Compound, Space group, Theory, Result, experiment
Hf2NbB4N, P63/mmc, DFT-r2SCAN, bulk elastic modulus 277 GPa, -
monoclinic ZnS₂O₇, "P2₁, monoclinic", DD-RSH-CAM with spin-orbit coupling, offset of the lowest direct gap above the band gap calculated with DD-RSH-CAM 0.00 eV, -
SrIBr, Pnma, optB86b-vdW, magnetic moment 0.00 μB per atom, -
orthorhombic HfCo₂B₂, "Fddd, orthorhombic", DFT-r2SCAN, theoretical density 9.79 g/cc; E_compound − E_competing phases 239 meV per atom; cohesive energy 6.04 eV atom⁻¹; DOS(EF) 0.56 per eV per atom, -
cubic LiBa₄Bi₃O₁₂, "Im3̄m, cubic", DFT-r2SCAN, calculated band gap 0.98 eV, -
orthorhombic KInF₄, "Cmc2₁, orthorhombic", DFT-r2SCAN, magnetic moment 0.00 μB per atom, -
tetragonal Mn₅Ni₆P₆, "I4/mmm, tetragonal", r2SCAN+rVV10, cell volume per atom 12.3 Å^3/atom, -
hexagonal BaCuAs, "P6₃/mmc, hexagonal", DFT-HSE06, calculated lowest direct bandgap 0.87 eV; theoretical density 6.02 g/cc; E_compound − E_competing phases -86 meV per atom, -
MgFe2O4, R3m, DFT-r2SCAN, magnetic moment 0.71 μB per atom, "MgFe2O4 (spinel, Fd-3m): saturation moment per atom 0.157 μB (extrapolated to 0 K)"
cubic K₂PtH₆, "Fm3̄m, cubic", DFT-PBE, magnetic moment 0.00 μB per atom, -
MnO, Pmn21, PBE+U, calculated band gap 0.76 eV, MnO (Fm-3m): band gap 3.7 eV
trigonal Cr₃SeBr₇, "P3m1, trigonal", r2SCAN+rVV10, cell volume per atom 25.3 Å^3/atom, -
cubic Cs₂AuCrCl₆, "Fm3̄m, cubic", r2SCAN+U+rVV10, cell volume per atom 26.1 Å^3/atom, -
NOCl, Pnma, HSE06+D3, cell volume per atom 20.2 Å^3/atom, -
tetragonal Cs₂Hg₃Te₄, "P4₂/mcm, tetragonal", r2SCAN+rVV10, formation energy from the elements -0.59 eV atom⁻¹, -
monoclinic Ti₅As₆, "C2/m, monoclinic", DFT-r2SCAN, theoretical density 5.67 g/cc; cohesive energy 4.61 eV atom⁻¹; DOS(EF) 0.504 per eV per atom, -
MnReN2, P63/mmc, DFT-r2SCAN, formation energy from the elements -0.24 eV atom⁻¹, -
monoclinic Mn(IO₃)₂, "P2₁, monoclinic", DFT-r2SCAN, magnetic moment 0.00 μB per atom, -
orthorhombic Cd₂SnO₄, -, DFT-r2SCAN, theoretical density 7.62 g/cc; E_compound − E_competing phases -16 meV per atom; cohesive energy 3.94 eV atom⁻¹, -
orthorhombic InGaS₃, "Cmc2₁, orthorhombic", DFT-PBE, calculated lowest direct bandgap 0.27 eV, InGaS3 (P61): band gap 2.73 eV (imaging spectroscopic ellipsometry)
B2 RhAl, "Pm3̄m, cubic", DFT-PBE, G 102 GPa; Young's modulus 261 GPa, -
rhombohedral BiGaF₆, "R3, rhombohedral", "a learned potential, which relaxed it where DFT didn't", "equilibrium volume predicted by a machine-learned interatomic potential 11.25 Å^3/atom; formation energy (MLIP relaxation, no DFT) -2.538 eV atom⁻¹; distance to the convex hull for the structure optimised solely with a machine-learnt potential 120 meV per atom", -
tetragonal KEu₂Ta₃O₁₀, "P4/mmm, tetragonal", DFT-r2SCAN, formation energy from the elements -3.16 eV atom⁻¹, -
Y2Ni3Si5, Ibam, DFT-r2SCAN, formation energy from the elements -0.81 eV atom⁻¹, -
monoclinic Fe(OH)₃, "Cc, monoclinic", r2SCAN+rVV10, magnetic moment 0.00 μB per atom, -
tetragonal PdPt₈Pb, "I4/mmm, tetragonal", DFT-r2SCAN, G 49 GPa; Young's modulus 137 GPa, -
trigonal Mg₅CdS₆, "P3̄m1, trigonal", r2SCANh, cell volume per atom 18.0 Å^3/atom, -
hexagonal B₃P₃N₈, "P6̄, hexagonal", DFT-PBE, theoretical density 3.33 g/cc; E_compound − E_competing phases 173 meV per atom; cohesive energy 5.61 eV atom⁻¹, -
tetragonal KTaCl₆, "I4̄, tetragonal", DFT-HSE06, calculated band gap 3.95 eV, -
tetragonal CsSrSF, "P4/nmm, tetragonal", DFT-r2SCAN, formation energy from the elements -2.62 eV atom⁻¹, -
delta-LiAlO₂, -, AFQMC on cohesion (with the RPA's size correction), cohesive energy from auxiliary-field quantum Monte Carlo 5.68 eV atom⁻¹; ratio of the correlation contribution to the total cohesive energy 30 %, -
orthorhombic Ac₃ThPSe₅, "Pmn2₁, orthorhombic", r2SCAN+rVV10, cell volume per atom 29.3 Å^3/atom, -